Simulation summary

ZnAlInSe4 (space group I-4)
functional: LDA
vt (polycrystal): 2.165 km s⁻¹
Debye temperature derived from elastic moduli: 247.9 K

tetrataenite (NiFe), (110) slab, 3.6 Å thin film
functional: PBEsol
theoretical band gap: 0.0 eV

(110)-oriented cubic AgPdAl2 surface (space group Fm-3m, No. 225), 6.6 Å thin film
functional: r2SCAN
density of electronic states g(E) within roughly 0.2 eV on either side of the Fermi level: 0.369 states/eV per atom

orthorhombic Mn4Se3Te (space group Amm2, No. 38), nanosheet, number of layers: 1
functional: LDA
remark: doubtful: it includes the strain energy of another functional's geometry
E_form: -0.1 eV atom⁻¹

(10-10)-oriented cinnabar-type mercury(II) selenide surface (space group P3121, No. 152), 6.1 Å thin film
functional: PBE
theoretical direct band gap: 0.808 eV
observed: bulk HgSe (F-43m): band gap = 0.0 eV (zero-gap material)

WSe3 (space group P4/ncc)
functional: PBE+D3(BJ)
mean atomic volume: 28 Å³/atom

monoclinic MgSnO2 (space group P21/m, No. 11)
functional: SevenNet-l3i5 (machine-learned potential)
remark: doubtful: it relaxed to a cell whose proportions differ from the given one's by over 8%
mean atomic volume: 18 Å³/atom

orthorhombic zinc germanium dinitride
functional: PBEsol
mean atomic volume: 11 Å³/atom
observed: volume = 11.40 Å³/atom (diffraction)